DFT results

formula  space group  system  method  remark  electron affinity (EA) [eV]  experiment
Ga2AlAs3  Imm2  (100) surface, 10.2 Å film  PBEsol+D3(BJ)  -  4.32  -
zinc-blende CdTe  F-43m  (110) surface, 9.1 Å film  PBEsol  -  3.77  CdTe (F-43m): electron affinity 4.4 eV (approximate value)
GeSiO4  Cmmm  (100) surface, 15.3 Å film  PW91  -  5.51  -
In2Sb2TeSe5  -  sheet  PBE  doubtful  4.91  -
KYS2  R-3m  (11-20) surface, 6.1 Å film  HSE06  -  2.02  -
SnSSe  Cm  2D slab, layer number N = 1  r2SCAN+rVV10  doubtful  5.16  -
Ga₂InPAs₂  Imm2  (1 0 0) face, film 6.1 angstroms in thickness  PBE  -  4.60  -
Ta3N5  Cmcm  (001) surface, 10.2 Å film  RPBE  -  3.28  -
AlAuS₃  Cc  (0 1 0) face, film 16.9 angstroms in thickness  PBE  -  5.65  -
hexagonal lanthanum(III) oxide  -  (0001) face, film 6.0 angstroms in thickness  PBEsol  -  1.69  La2O3 (P-3m1): electron affinity 1.9 eV
In₈Te₂Se₅S  Pm  2D slab, 2 monolayers  PBE+D3(BJ)  doubtful  4.53  -
altaite (lead(II) telluride)  -  (1 1 0) face, film 18.2 angstroms in thickness  HSE06@PBE  -  3.82  PbTe (Fm-3m): electron affinity 4.6 eV (photoemission)